DFT results

With HSE, we obtain for ZnCrO4 (Cmcm) a calculated band gap of 3.38 eV.

Calculations on Ca2SnGeTe4 (Pm) with HSE yield a calculated band gap of 1.03 eV.

Calculations on Bi2OSe2 (C2/m) with HSE yield a calculated band gap of 1.42 eV.

With r²SCAN+rVV10, we obtain for TaFeRuIn (F-43m) a calculated band gap of 0.00 eV.

When MgO (Fm-3m) is measured, the band gap is 7.8 eV. Calculations on B1 MgO with an optimally tuned hybrid yield a calculated band gap of 8.28 eV.

Experimentally, Ga3AlN4 (alloy, P63mc) has a band gap of 3.95 eV (film, 106 nm, 300 K, spectroscopic ellipsometry). With G0W0 with spin-orbit coupling, we obtain for Ga3AlN4 (Pmn2_1) a calculated band gap of 4.19 eV.

Calculations on AlTi4N5 (R-3m) with DFT-LDA yield a calculated band gap of 0.00 eV.

With r²SCAN, we obtain for TiCrRe2 (Fm-3m) a calculated band gap of 0.00 eV.

Calculations on Ti2SnO5 (Cmcm) with TASK yield a calculated band gap of 0.91 eV.

With HSE, we obtain for Zr3TiNb4O12N4 (Cm) a calculated band gap of 2.45 eV.

With HSE, we obtain for Na4SnP6O18 (P1) a calculated band gap of 5.62 eV.

Calculations on AcSb (Fm-3m) with HSE (remark: without spin-orbit coupling) yield a calculated band gap of 0.10 eV.

Experiment gives SiP (Cmc21) a band gap of 1.71 eV. With r²SCAN+rVV10, we obtain for SiP (R-3c) a calculated band gap of 1.15 eV.

Calculations on Pd3ZnAl2 (Pmma) with r²SCAN yield a calculated band gap of 0.00 eV.

Calculations on Pd3SnO8 (P2) with HSE yield a calculated band gap of 1.53 eV.

Calculations on Mn2PdF6 (Cm) with r²SCANh yield a calculated band gap of 2.25 eV.